Computed values

Formula  Symmetry  Case  Theory  Remark  Result  measured
N3NbTa2  P3  -  PBE  -  density of states within about 0.4 eV of the Fermi level 0.114 states/eV per atom  -
Al4CuRh  I422  -  PBE  doubtful  density of states within about 0.2 eV of the Fermi level 0.386 states/eV per atom  -
La3Sn4  P2_1/m  -  PBE  -  density of states within about 0.4 eV of the Fermi level 0.525 states/eV per atom  -
rutile vanadium dioxide  -  (100) slab, 11.3 Å thick layer  PBEsol  -  work function 5.79 eV  VO2 (P21/c): work function = 4.81 eV
low quartz (silica)  -  (0001) slab, 9.1 Å thick layer  HSE06@PBE  -  computed band gap 5.63 eV  bulk SiO2 (quartz, P3121): band gap = 9.0 eV (approximate)
molybdenum(VI) oxide-II  -  -  HSEsol  -  computed smallest direct gap 4.201 eV  MoO3 (orthorhombic alpha-MoO3, Pnma): smallest direct gap = 3.2 eV (nanostructure, diffuse reflectance spectroscopy)
Rh5Ti3  Pbam  hafnium-for-titanium substitution (12-fold site), 16.7% Hf-doped  PBE  -  lattice constant a 5.451 Å; lattice constant b 10.58 Å; lattice constant c 4.137 Å; mean distance from the doped site to its 12 nearest neighbours 2.830 Å; change in volume per atom 1.953 %  -
TiGeSi  C2/c  -  PET-MAD-S 1.6 (machine-learned potential)  -  volume 14.8 Å³/atom  -
MoN4TaW2  P3m1  (11-20) slab, 4.3 Å thick layer  PBE  -  surface energy 2.53 J/m2  -
SSeZn2  P6_3mc  (10-10) slab, 3.4 Å thick layer  PBEsol  doubtful: it includes the strain energy of another functional's geometry  surface energy 0.34 J/m2  -
GeO4Si  Pmmm  -  HSE06  -  computed widest gap near the Fermi level 5.015 eV; computed gap between filled and empty levels 5.015 eV  -
HfO8Zr3  P-4m2  -  PBEsol  -  lattice constant a 3.580 Å; lattice constant c 10.34 Å  -
C4GeSi3Sn2  Cm  boron-for-carbon substitution (site 4 of 4), site fraction 1/12  r2SCAN  -  lattice constant a 5.925 Å; lattice constant b 3.421 Å; lattice constant c 14.54 Å; mean distance from the doped site to its nearest neighbour 1.914 Å; change in volume per atom 0.775 %  -
CoIr3  Imm2  -  PBE  -  mean distance from Ir to its 12 nearest neighbours 2.696 Å  -
Ru2TaTi  P4/mmm  (110) slab, 4.3 Å thick layer  PW91  doubtful: it includes the strain energy of another functional's geometry  surface energy 2.12 J/m2  -
beta-germanium nitride  P6_3/m  (0001) slab, 4.7 Å thick layer  PBE+D3  -  electron affinity 5.69 eV  -
C4Nb3Zr  R-3m  hafnium-for-zirconium substitution, site fraction 1/4  PET-OMAD-S (machine-learned potential)  -  substitution energy -0.11 eV  -
AlAs2GaIn4P4  P2  neutral arsenic-on-phosphorus antisite defect, relative to the pure elements, supercell of 24 atoms  PET-OMat-S (machine-learned potential)  -  defect formation energy 0.10 eV  -
AlCScTe  R3m  (11-20) slab, 15.2 Å thick layer  PBE  -  ionization energy 4.52 eV  -
Ge2SiSn3  P3m1  arsenic-for-tin substitution (next to 3 Ge and 1 Sn), site fraction 1/12  vdW-DF-cx  -  density of states within about 0.4 eV of the Fermi level 0.144 states/eV per atom  -
Co2GeZn  Fm-3m  (110) slab, 8.0 Å thick layer  LDA  -  density of states within about 0.2 eV of the Fermi level 0.789 states/eV per atom  -
BaCu2O2  I41/amd  -  TPSS  -  hole mass (harmonic mean over directions) 0.919 m_e  -
MgO2Zn  P3m1  (11-20) slab, 9.9 Å thick layer  PBE  -  mean distance to the nearest neighbour 1.948 Å; distance between the film's outermost nuclei 8.322 Å; shortest distance between two atoms 1.885 Å  -
C5Nb2Ta3  C2/m  neutral missing tantalum atom (site 2 of 2), 30-atom supercell  r2SCAN  -  mean outward shift of the defect site's first shell of neighbours 0.053 Å; largest shift of a host atom 0.152 Å  -